Calculated properties

With r2SCAN, we obtain for Y2NiC2 [I4/mmm] a mass per unit volume of 5.47 g/cm^3, an energy relative to competing phases of 137 meV atom⁻¹, a crystal binding energy relative to isolated atoms of 5.96 eV per atom and a Fermi-level density of states of 0.25 per eV per atom.

With r2SCAN, we obtain for BaAu2H4 [P6/mmm, no. 191] a mass per unit volume of 8.36 g/cm^3, an energy relative to competing phases of 18 meV atom⁻¹, a crystal binding energy relative to isolated atoms of 2.94 eV per atom and a Fermi-level density of states of 0.09 per eV per atom.

Calculations on CoRh2IrS6 [R-3, no. 148] with r2SCAN yield an E_form of -0.50 eV per atom.

Calculations on Nb4ReRu3 [Im-3m, no. 229] with r2SCAN yield a net spin moment of 0.00 Bohr magnetons per atom.

With PBEsol, we obtain for MgSiH6 [R-3] an average volume per atom of 8.2 Å^3/atom.

Calculations on CsCl-type LaCd [Pm-3m] (no spin) with r2SCAN yield an average volume per atom of 30.4 Å^3/atom. In experiments on LaCd (Pm-3m), the volume is 29.66 Å³/atom (diffraction).

With r2SCAN, we obtain for CaB8O6 [R-3m, no. 166] a net spin moment of 0.00 Bohr magnetons per atom.

With r2SCAN, we obtain for Ti2CN [I41/amd, no. 141] a mass per unit volume of 5.14 g/cm^3, an energy relative to competing phases of -5 meV atom⁻¹ and a Fermi-level density of states of 0.31 per eV per atom.

Calculations on La6IrIn2 [P-62m, no. 189] with r2SCAN yield a mass per unit volume of 7.32 g/cm^3 and a crystal binding energy relative to isolated atoms of 4.47 eV per atom.

Calculations on CaAu2 [I4/mmm, no. 139] (wavelength: 633, thickness: 10) with PBEsol, for the best-conducting or the mean polarisation yield a ħω_p of the lowest plasmon (most conductive polarisation or polarisation average) of 2.78 eV.

Calculations on Cd5Zr2S4Cl10 [P2, no. 3] with derived from a calculation of effective masses (r2SCAN on HSE06+D3's structure, without spin-orbit coupling) yield a r2SCAN-calculated average conduction-band effective mass parallel to the layers of 0.25 mₑ.

With PBEsol, we obtain for SrMgZn4P4 [C2/m, no. 12] (remark: without LO-TO splitting) a highest Γ-point phonon frequency of 335 cm⁻¹.